At the r2SCAN+rVV10 level, Cs₂PdI₆ (Fm3̄m) shows a mass per unit volume of 5.23 g cm⁻³, an energy relative to competing phases of -27 meV atom⁻¹ and a cohesive energy (E_coh) of 2.58 eV/atom.
According to r2SCAN+rVV10, Hg3Se2Br2 (P-4m2) has an average volume per atom of 30.7 Å³/atom. In the lab, Hg3Se2Br2 (C2/m) shows a volume of 28.79 Å³/atom (diffraction).
At the r2SCAN level, ThCr2Si2-type SmCo₂P₂ (remark: 4f moments left out; the magnetic order is undecided) shows a magnetization M of 0.36 Bohr magnetons per atom.
According to r2SCAN, CsZn₂AsTe (I4mm) has a ΔHf of -0.66 eV/atom.
According to r2SCAN, sanbornite (barium disilicate) has a mh* along the heaviest direction of 18.8 m_0, an energy separation to the next band at the valence band maximum of 0.00 eV, a minimum energy separation to the next conduction band for states near the CBM of 0.73 eV, a minimum splitting between the top two valence bands near the VBM of 0.00 eV, a splitting between the spin-up and spin-down conduction band minima of 0.00 eV and a magnitude of the exchange splitting of the valence band edge of 0.00 eV.
At the PBE level, MnRhIrSi (R3̄m) shows a mass per unit volume of 11.62 g cm⁻³, an energy relative to competing phases of 121 meV atom⁻¹, a cohesive energy (E_coh) of 5.84 eV/atom and a N(EF) of 0.69 per eV per atom.
At the r2SCAN, of the electrons alone, at long wavelengths level, Li₅Nd₉Ti₁₆O₄₈ (Pm) shows a refractive index of 2.310 and a birefringence δ of 0.062.
At the optB86b-vdW level, TlAgMgCl₆ (P312) shows an average volume per atom of 24.6 Å³/atom.
According to an independent-particle absorption spectrum (r2SCAN+rVV10, shifted to HSE06's gap), PdIBr (P21/c) has an E(α = 1 μm⁻¹) of 1.63 eV, a high-frequency dielectric constant ε∞ in the independent-particle approximation of 10.38, a spread in the absorption edge across light polarizations of 0.27 eV and a calculated optical absorption edge minus bandgap of 0.02 eV.
At the r2SCAN level, NaBi₂InO₆ (P2₁) (temperature: 300) shows a κL along the highest-κ direction at room temperature (r2SCAN, BTE) of 1.57 W/mK, a mean κ_lat at room temperature with no phonon–isotope scattering (r2SCAN phonon BTE) of 1.44 W/mK, a four-phonon scattering rate of heat-carrying phonons normalized to their total rate at room temperature (Boltzmann equation, r2SCAN functional) of 20 % and a Λ50 at room temperature (phonon BTE, r2SCAN) of 23.9 nm.
At the r2SCAN level, Na₂TlGe₃Cl₉ (P3c1) shows a calculated VBM–CBM gap of 3.12 eV.
At the r2SCAN+rVV10 level, CsSnBrCl₂ (P2₁/c) shows an average volume per atom of 34.6 Å³/atom.